O3-type NaVS2 by HSE06 hybrid DFT → calculated band gap 1.77 eV
LaCuZnP2 (space group P3m1) by r²SCAN+rVV10 → density 5.73 g/cm³, energy above competing phases -32 meV/atom, cohesive energy 4.34 eV/atom
LaSb2 (lanthanum diantimonide) (space group P4/nmm) by r2SCAN meta-GGA → net moment 0.00 μB per atom
CoFe3O6 (space group Cm), transition: Curie by r²SCAN+U fit to orders → mean-field Curie temperature by the fit to orders 958 K, Curie-Weiss temperature by the fit to orders -1311 K
Na2La2SnSe5 (space group C2/m) by r²SCAN+rVV10 → energy of formation -1.69 eV per atom
Ra2AcSbO6 (space group P21) by HSE06 hybrid DFT → calculated band gap 4.59 eV
TlAl2PS6 (space group I422) by r2SCAN meta-GGA → bulk modulus 16 GPa
VMoB4 (space group R-3m) by r2SCAN meta-GGA → energy of formation -0.61 eV per atom
Ag2Pd3O8 (space group C2/m) by r2SCAN meta-GGA → volume 12.4 Å³ per atom
NaLiCu2Te2 (space group P4mm) by HSE06 hybrid DFT → volume 21.6 Å³ per atom
Fe(SeO4)F (space group C2/c) by r²SCAN+U → density 4.01 g/cm³
ZnCo(PO4)(OH) (space group P-1) by r²SCAN+U → energy of formation -1.92 eV per atom
IrGe (space group C2/m) by r2SCAN meta-GGA → shear modulus 92.6 GPa, Young's modulus 241 GPa
Hf2Ge (space group I4/mcm) by r2SCAN meta-GGA → volume 19.2 Å³ per atom
Cs7Au5O2 (space group Immm) by DFT (PBE) → volume 38.2 Å³ per atom [experiment: volume = 35.40 Å³/atom (diffraction)]
Li7Ir3Ga2 (space group P-3m1) by r2SCAN meta-GGA → volume 13.2 Å³ per atom